Calculated properties

Formula  Symmetry  Method  Volume [A^3/atom]  experimental value
BiInS2  P63/mcm, No. 193  DFT (PBEsol)  25.8  -
Ba2Ta6Nb9O32  R-3, No. 148  r2SCAN meta-GGA  12.8  -
Ca2TiO4  Fd-3m, No. 227  HSE06 hybrid DFT  13.4  -
VN  P63mc  r2SCAN meta-GGA  10.6  VN (Fm-3m): volume 8.79 Å³/atom (diffraction)
KGaSb3As  Pnma, No. 62  r²SCAN+rVV10  30.1  -
NaYTiNbO6  P21, No. 4  r²SCAN+rVV10  11.5  -
CsB2AsO6  Pna21  r2SCAN meta-GGA  15.6  -
Mo8O15N  P1  r2SCAN meta-GGA  11.0  -
Bi3Ti3O11  P2/c  r2SCAN meta-GGA  11.8  -
SrZnOTe  P3m1, No. 156  r2SCAN meta-GGA  23.4  -
paramontroseite VO2  Pnma  r2SCAN meta-GGA  10.6  volume 11.21 Å³/atom (diffraction)
SiPCl  P3m1, No. 156  r2SCAN meta-GGA  23.6  -